DFT results

We ran PBEsol+D3 on LiClF (space group I4/mmm) and found that its calculated band-gap energy is 0.92 eV.
When NiAg2Cu2Ir2 (space group P1) (P1 configuration, 68% heteroatomic pairs) is calculated with EV93, the DOS near EF (about ±0.4 eV) is 1.098 states/eV per atom.
We ran rSCAN on Ca2PtO4 (space group Cmmm) and found that its calculated band-gap energy is 1.68 eV.
We ran SCAN+rVV10 on Nb4CrCuB4 (space group P4/m) and found that its calculated band-gap energy is 0.00 eV.
We ran hybrid DFT (HSE06) on Mg5Mn2Se3Te4 (space group R3m) and found that its formation energy per atom is -1.08 eV atom⁻¹.
When zirconium pentatelluride (ZrTe5) (space group Cmcm) (uniaxially strained by -0.75% along [001]) is calculated with PET-MAD-S 1.6+D3(BJ) (machine-learned potential), the volume is 33.1 Å3/atom.
We ran rVV10 on carbon dioxide-III (space group Cmce) and found that its directional harmonic mean hole mass ⟨1/mh*⟩⁻¹ is 2.691 m₀.
When CaHgAs (space group C2/m) is calculated with hybrid DFT (HSE06), the mass per unit volume is 6.758 g/cm^3, the average distance from each atom to its closest neighbor is 2.811 angstrom, the lattice constant a is 10.31 angstrom, the b-axis length is 4.355 angstrom, the lattice parameter c is 7.027 angstrom and the lattice angle β of the conventional cell is 100.4 °.
We ran B1WC on CsRbNiH4 (space group I-4m2) and found that its calculated band-gap energy is 2.72 eV.
When triuranium octaoxide (U3O8) (space group Cmmm) (optimized from a Cmmm geometry) is calculated with DFT (r2SCAN), the volume is 15.3 Å3/atom. As measured, U3O8 (C222) has a volume of 15.08 Å³/atom (diffraction).
We ran DFT (PBEsol) on Hf3Co2V2Si5 (space group Pmm2) and found that its net magnetization is 0.03 μB/atom.
When AgAu5In4Sb4 (space group P-1) (at p = 1.5 GPa) is calculated with DFT (PBEsol), the DOS near EF (about ±0.4 eV) is 0.374 states/eV per atom.
When La4CuO7 (space group C2/m) (at p = 10 GPa) is calculated with WC, the DOS near EF (about ±0.4 eV) is 0.060 states/eV per atom.
When Cu2SiTe3 (space group Cm) (Imm2 order) is calculated with DFT (PBEsol), the DOS near EF (about ±0.4 eV) is 0.181 states/eV per atom and the ΔE relative to the Cc configuration is 0.541 meV atom⁻¹.
When Sc4ZnC2Pb (space group P-6m2) is calculated with DFT (r2SCAN), the bulk modulus B0 is 87 GPa.
We ran hybrid DFT (HSE06) on ZnAsP (space group C2) and found that its calculated band-gap energy is 0.00 eV.